{"compound": "rhombohedral InGa₃AsSb₃", "space_group": "R3m, rhombohedral", "method": "PET-OMAD-S (machine-learned potential)", "elastic modulus C44 [GPa]": 23.03, "Poisson's ratio (Hill)": 0.277, "HV (empirical estimate) [GPa]": 3.882, "polycrystalline P-wave velocity [km s⁻¹]": 3.867, "transverse acoustic velocity vT in polycrystalline form [km s⁻¹]": 2.147, "Debye temperature from elastic wave velocities [K]": 233.2}
{"compound": "trigonal CaMg₂Bi₂", "space_group": "P3̄m1, trigonal", "method": "MACE-MPA-0+D3(BJ) (machine-learned potential)", "elastic modulus C44 [GPa]": 26.36, "Poisson's ratio (Hill)": 0.260, "polycrystalline P-wave velocity [km s⁻¹]": 3.496, "transverse acoustic velocity vT in polycrystalline form [km s⁻¹]": 1.991, "Debye temperature from elastic wave velocities [K]": 213.9}
{"compound": "hexagonal ZrMo₂N₃", "space_group": "P6₃22, hexagonal", "method": "PET-OMat-S (machine-learned potential)", "elastic modulus C44 [GPa]": 202.4}
{"compound": "rhombohedral Mn₃SO₆", "space_group": "R3̄, rhombohedral", "method": "CHGNet 0.3.0 (machine-learned potential)", "remark": "not the ground state", "elastic modulus C44 [GPa]": 41.75, "Poisson's ratio (Hill)": 0.402, "polycrystalline P-wave velocity [km s⁻¹]": 7.769, "transverse acoustic velocity vT in polycrystalline form [km s⁻¹]": 3.140, "Debye temperature from elastic wave velocities [K]": 475.3}
{"compound": "3C-SiC", "space_group": "F4̄3m, cubic", "method": "GFN1-xTB (tight binding)", "elastic modulus C44 [GPa]": 176.9, "Poisson's ratio (Hill)": 0.226, "HV (empirical estimate) [GPa]": 20.74, "polycrystalline P-wave velocity [km s⁻¹]": 11.46, "transverse acoustic velocity vT in polycrystalline form [km s⁻¹]": 6.819, "Debye temperature from elastic wave velocities [K]": 1002, "measured": "C44 = 256 GPa (zinc blende (3C, beta), quoted earlier experiment), Poisson's ratio = 0.21 (beta, polycrystal, 298 K, CVD), Vickers hardness = 2500 kgf/mm² (β, pressureless-sintered dense commercial ceramic), longitudinal speed of sound = 11.2 km/s (cubic), Debye temperature = 1200 K (3C, 300 K); SiC (P63mc): transverse speed of sound = 7.64 km/s (ceramic, pressureless sintered Enhanced Hexoloy, residual porosity, density 3.156 g/cm3, ultrasonic)"}
{"compound": "tetragonal TiWAl₆", "space_group": "P4/mmm, tetragonal", "method": "PET-MAD-S 1.6 (machine-learned potential)", "elastic modulus C44 [GPa]": 100.9, "Poisson's ratio (Hill)": 0.203, "polycrystalline P-wave velocity [km s⁻¹]": 6.688, "transverse acoustic velocity vT in polycrystalline form [km s⁻¹]": 4.083, "Debye temperature from elastic wave velocities [K]": 543.0}
{"compound": "wurtzite ZnSe", "space_group": "P63mc", "method": "SevenNet-0 (machine-learned potential)", "elastic modulus C44 [GPa]": 19.77}
{"compound": "4H-Ag", "space_group": "P63/mmc", "method": "MACE-MPA-0 (machine-learned potential)", "elastic modulus C44 [GPa]": 22.80, "Poisson's ratio (Hill)": 0.351, "polycrystalline P-wave velocity [km s⁻¹]": 3.430, "transverse acoustic velocity vT in polycrystalline form [km s⁻¹]": 1.644, "Debye temperature from elastic wave velocities [K]": 209.9, "measured": "Ag (Fm-3m): Poisson's ratio = 0.379 (298 K), longitudinal speed of sound = 3.71 km/s (polycrystal), transverse speed of sound = 1.61 km/s (isotropic), Debye temperature = 226 K"}
{"compound": "trigonal Pb₂MgSeTe₂", "space_group": "P3̄m1, trigonal", "system": "in the unit cell of Pb₂CdSeTe₂", "method": "PET-OMat-S (machine-learned potential)", "elastic modulus C44 [GPa]": 26.34, "Poisson's ratio (Hill)": 0.284, "polycrystalline P-wave velocity [km s⁻¹]": 3.110, "transverse acoustic velocity vT in polycrystalline form [km s⁻¹]": 1.708, "Debye temperature from elastic wave velocities [K]": 179.9}
{"compound": "rhombohedral SrPbCl₄", "space_group": "R3̄m, rhombohedral", "method": "PET-MAD-S 1.6 (machine-learned potential)", "elastic modulus C44 [GPa]": 19.76, "Poisson's ratio (Hill)": 0.350, "polycrystalline P-wave velocity [km s⁻¹]": 3.741, "transverse acoustic velocity vT in polycrystalline form [km s⁻¹]": 1.796, "Debye temperature from elastic wave velocities [K]": 196.7}
{"compound": "tetragonal Sr₂PbSnO₆", "space_group": "P4/mmm, tetragonal", "method": "SevenNet-l3i5 (machine-learned potential)", "elastic modulus C44 [GPa]": 29.47, "Poisson's ratio (Hill)": 0.308, "polycrystalline P-wave velocity [km s⁻¹]": 5.327, "transverse acoustic velocity vT in polycrystalline form [km s⁻¹]": 2.806, "Debye temperature from elastic wave velocities [K]": 379.8}
{"compound": "tetragonal Mn₃Fe₃Ni₂", "space_group": "P4mm, tetragonal", "method": "SevenNet-0 (machine-learned potential)", "elastic modulus C44 [GPa]": 163.8, "Poisson's ratio (Hill)": 0.346}
{"compound": "cubic TiN", "space_group": "Fm3̄m, cubic", "system": "in the unit cell of ZrN", "method": "GGA-PBE", "elastic modulus C44 [GPa]": 125.5, "Poisson's ratio (Hill)": 0.147, "polycrystalline P-wave velocity [km s⁻¹]": 6.659, "transverse acoustic velocity vT in polycrystalline form [km s⁻¹]": 4.283, "Debye temperature from elastic wave velocities [K]": 609.8, "measured": "unstrained TiN (cubic, Fm-3m): Poisson's ratio = 0.19; unstrained TiN (rock-salt (B1), Fm-3m): Debye temperature = 636 K"}
{"compound": "wurtzite HgSe", "space_group": "P63mc", "system": "on the lattice of CdSe", "method": "GGA-PBEsol", "remark": "doubtful", "elastic modulus C44 [GPa]": 9.84, "Poisson's ratio (Hill)": 0.416, "polycrystalline P-wave velocity [km s⁻¹]": 3.028, "transverse acoustic velocity vT in polycrystalline form [km s⁻¹]": 1.151, "Debye temperature from elastic wave velocities [K]": 128.0, "measured": "unstrained HgSe (F-43m): Poisson's ratio = 0.361 (isotropic average of measured elastic constants), Debye temperature = 151 K (from elastic constants, 10 MHz pulse-echo elastic constants)"}
{"compound": "BAl2NP2", "space_group": "P3m1", "method": "GGA-PBE", "remark": "doubtful", "elastic modulus C44 [GPa]": 51.01, "Poisson's ratio (Hill)": 0.248, "HV (empirical estimate) [GPa]": 9.969, "polycrystalline P-wave velocity [km s⁻¹]": 8.530, "transverse acoustic velocity vT in polycrystalline form [km s⁻¹]": 4.939, "Debye temperature from elastic wave velocities [K]": 671.0}
{"compound": "trigonal Ga₃NPAs", "space_group": "P3m1, trigonal", "method": "PET-OMAD-S (machine-learned potential)", "elastic modulus C44 [GPa]": 39.22, "Poisson's ratio (Hill)": 0.293, "HV (empirical estimate) [GPa]": 6.400, "polycrystalline P-wave velocity [km s⁻¹]": 5.323, "transverse acoustic velocity vT in polycrystalline form [km s⁻¹]": 2.880, "Debye temperature from elastic wave velocities [K]": 366.3}
{"compound": "trigonal Hf₂GeO₆", "space_group": "P3̄m1, trigonal", "method": "MACE-MPA-0 (machine-learned potential)", "elastic modulus C44 [GPa]": 180.8, "Poisson's ratio (Hill)": 0.320, "polycrystalline P-wave velocity [km s⁻¹]": 6.191, "transverse acoustic velocity vT in polycrystalline form [km s⁻¹]": 3.185, "Debye temperature from elastic wave velocities [K]": 487.0}
{"compound": "tetragonal Cs₂AgTlCl₆", "space_group": "P4/mmm, tetragonal", "method": "SevenNet-0 (machine-learned potential)", "elastic modulus C44 [GPa]": 7.37}
{"compound": "rhombohedral Li₄In₂GaBi", "space_group": "R3̄m, rhombohedral", "method": "MACE-MPA-0 (machine-learned potential)", "elastic modulus C44 [GPa]": 9.54}
{"compound": "trigonal Al₄Te₂SeS", "space_group": "P3m1, trigonal", "method": "SevenNet-l3i5+D3(BJ) (machine-learned potential)", "elastic modulus C44 [GPa]": 5.39, "Poisson's ratio (Hill)": 0.320}
{"compound": "rhombohedral Cd₃ZnSSe₃", "space_group": "R3m, rhombohedral", "method": "PET-OMat-S (machine-learned potential)", "elastic modulus C44 [GPa]": 15.91, "Poisson's ratio (Hill)": 0.333, "polycrystalline P-wave velocity [km s⁻¹]": 3.785, "transverse acoustic velocity vT in polycrystalline form [km s⁻¹]": 1.896, "Debye temperature from elastic wave velocities [K]": 210.4}
{"compound": "rhombohedral ScLuO₃", "space_group": "R3̄c, rhombohedral", "method": "SevenNet-0+D3(BJ) (machine-learned potential)", "elastic modulus C44 [GPa]": 49.38}
{"compound": "Fe3PtNi4", "space_group": "P4/mmm", "method": "MACE-MPA-0 (machine-learned potential)", "elastic modulus C44 [GPa]": 121.5, "Poisson's ratio (Hill)": 0.309, "polycrystalline P-wave velocity [km s⁻¹]": 5.562, "transverse acoustic velocity vT in polycrystalline form [km s⁻¹]": 2.925, "Debye temperature from elastic wave velocities [K]": 425.7}
{"compound": "hexagonal Na₃Bi", "space_group": "P6₃/mmc, hexagonal", "method": "LDA", "remark": "doubtful", "elastic modulus C44 [GPa]": 8.26, "Poisson's ratio (Hill)": 0.259, "polycrystalline P-wave velocity [km s⁻¹]": 3.039, "transverse acoustic velocity vT in polycrystalline form [km s⁻¹]": 1.733, "Debye temperature from elastic wave velocities [K]": 186.8}